{"compound": "CuO6SrTe", "space_group": "P-31c, trigonal", "system": "+2.4% biaxial strain in the (0001) plane", "method": "PET-OMat-S (machine-learned potential)", "energy relative to the unstrained structure [meV per atom]": 10.41, "average of the two in-plane principal stresses (tension taken as positive) [GPa]": 4.736}
{"compound": "CaSc2O4 (calcium scandate)", "space_group": "Pnma, orthorhombic", "system": "at 20 GPa", "method": "ωB97X", "calculated E_g^dir [eV]": 10.46}
{"compound": "CaFeP2Rh", "space_group": "C2, monoclinic", "method": "r2SCAN-L", "remark": "doubtful: it includes the strain energy of another functional's geometry", "energy relative to the ordered I-4m2 structure [meV per atom]": -36.72}
{"compound": "Br2H4O2Sr", "space_group": "C2/m, monoclinic", "method": "DFT (PBEsol)", "static relative permittivity": 4.4}
{"compound": "Co2MoNi", "space_group": "I-4m2, tetragonal", "method": "DFT (PBEsol)", "volume [Å3/atom]": 11.3}
{"compound": "LaCuF6", "space_group": "R-3m", "method": "r2SCAN meta-GGA", "remark": "doubtful", "hole eff. mass (directional harmonic avg.) [m0]": 1.526}
{"compound": "Cu3Pt5", "space_group": "Cmmm, orthorhombic", "method": "HSE06 hybrid DFT", "elastic-constant Debye temperature T_D [K]": 268.5}
{"compound": "CCl3F3Si", "space_group": "C2/m, monoclinic", "system": "+2.4% uniaxial strain along [100]", "method": "HSE06+D3", "calculated E_g^dir [eV]": 7.956}
{"compound": "C6H4BBrO2", "space_group": "C2/c, monoclinic", "system": "-1.5% biaxial strain in the (001) plane", "method": "HSE06+D3", "volume [Å3/atom]": 11.9, "experimental value": "unstrained C6H4BBrO2 (C2/c): volume = 12.09 Å³/atom (120 K, diffraction)"}
{"compound": "AgAlSe4Si", "space_group": "I-4, tetragonal", "method": "DFT (PBEsol)", "elastic stiffness coefficient c13 [GPa]": 32.54, "elastic stiffness coefficient c33 [GPa]": 56.06, "elastic stiffness coefficient c44 [GPa]": 29.63, "ν (Hill average)": 0.270, "longitudinal sound velocity v_l (polycrystalline) [km s⁻¹]": 3.715, "polycrystalline shear wave velocity [km s⁻¹]": 2.085}
{"compound": "AgAu4La", "space_group": "F-43m, cubic", "method": "SCAN", "DOS within ~0.2 eV of E_F [states/eV per atom]": 0.532}
{"compound": "Cd2LuO6Sb", "space_group": "C2/m, monoclinic", "method": "r2SCAN meta-GGA", "average distance from the Cd site to its 5 nearest neighbors [angstrom]": 2.337}
{"compound": "Ni5PdPt", "space_group": "Imm2, orthorhombic", "system": "on the lattice of CoPdNi5", "method": "DFT (PBEsol)", "mean nearest-neighbour distance [angstrom]": 2.367, "average distance from the Pt site to its 12 nearest neighbors [angstrom]": 2.586}
{"compound": "F6Ge2Pb", "space_group": "C2/m, monoclinic", "method": "DFT (PBEsol)", "hole eff. mass (directional harmonic avg.) [m0]": 1.300}
{"compound": "C3H3BrN2S3", "space_group": "P21/m, monoclinic", "method": "rVV10", "conduction-band effective mass [m0]": 3.62}
{"compound": "CuAlTe2 (copper aluminum ditelluride)", "space_group": "P42/m, tetragonal", "method": "SCAN", "remark": "doubtful: it includes the strain energy of another functional's geometry", "heat of formation [eV atom⁻¹]": -0.23}
{"compound": "V2W4C3N3", "space_group": "P3m1", "method": "PET-OMat-S (machine-learned potential)", "min. optical phonon freq. at Γ (imag. as negative) [cm^-1]": 68.12}
{"compound": "MoNb2S8Ta", "space_group": "Pmm2, orthorhombic", "system": "+0.5% uniaxial strain along [100]", "method": "GFN1-xTB (tight binding)", "remark": "doubtful: the cells may differ in a second way, such as a distortion that only some of them made, so their differences needn't come from the stated change", "DOS within ~0.4 eV of E_F [states/eV per atom]": 0.740, "axial stress under uniaxial loading (tensile positive) [GPa]": 1.283}
{"compound": "Al4CuNiRh2", "space_group": "Amm2, orthorhombic", "method": "r2SCAN meta-GGA", "heat of formation [eV atom⁻¹]": -0.79}
{"compound": "CdHgSeTe", "space_group": "R3m, rhombohedral", "method": "PET-OMat-S+D3(BJ) (machine-learned potential)", "min. optical phonon freq. at Γ (imag. as negative) [cm^-1]": 14.06}
{"compound": "Cr5Ge3", "space_group": "I4/mcm", "method": "r2SCAN meta-GGA", "volume [Å3/atom]": 12.4}
{"compound": "Ag2RbTe2Tl", "space_group": "P-3m1, trigonal", "method": "HSE06 hybrid DFT", "density [g/cm^3]": 6.400, "mean nearest-neighbour distance [angstrom]": 3.075, "lattice constant a [angstrom]": 4.809, "c [angstrom]": 9.856, "average distance from the Tl site to its 12 nearest neighbors [angstrom]": 3.582}
{"compound": "NaGaO2 (sodium gallate)", "space_group": "R-3m, rhombohedral", "system": "on the lattice of AgGaO2", "method": "HSE06 hybrid DFT", "calculated band-gap energy [eV]": 2.68}
{"compound": "Cu2Sn2U", "space_group": "P4/nmm, tetragonal", "method": "r2SCAN meta-GGA", "magnetic moment per atom [μ_B/atom]": 0.53}
{"compound": "ordered LaAs0.8Sb0.2", "space_group": "I4/mmm, tetragonal", "system": "+1.5% biaxial strain in the (001) plane, other dimensions held", "method": "SG4", "DOS within ~0.2 eV of E_F [states/eV per atom]": 0.102, "energy relative to the unstrained structure [meV per atom]": 7.017, "average of the two in-plane principal stresses (tension taken as positive) [GPa]": 2.515}
{"compound": "AlCoLa2O6", "space_group": "R-3, rhombohedral", "method": "DFT-LDA", "calculated E_g^dir [eV]": 0.677}
{"compound": "Al2BiLaO6", "space_group": "P4/mmm, tetragonal", "method": "evGW@r2SCAN", "calculated band-gap energy [eV]": 4.70}
{"compound": "Cu2Se2SnTe", "space_group": "Imm2, orthorhombic", "method": "DFT (PBEsol)", "DOS within ~0.2 eV of E_F [states/eV per atom]": 0.105}
{"compound": "Ag3P11", "space_group": "Cm, monoclinic", "system": "at 1.5 GPa", "method": "revTPSS", "conduction-band effective mass [m0]": 0.46}
{"compound": "Heusler GaIr2Mn", "method": "r2SCAN meta-GGA", "magnetic moment per atom [μ_B/atom]": 1.03}
{"compound": "Cd2SnSiAs4", "space_group": "Aem2", "method": "r2SCAN0", "calculated band-gap energy [eV]": 1.24}
{"compound": "SnI2 (tin(II) iodide)", "space_group": "Pnma, orthorhombic", "method": "GW (G₀W₀@LDA)", "calculated E_g^dir [eV]": 2.839, "experimental value": "SnI2 (layered 2H-PbI2 type (1T) monolayer, P-3m1): band gap = 2.94 eV (monolayer, film, scanning tunnelling spectroscopy)"}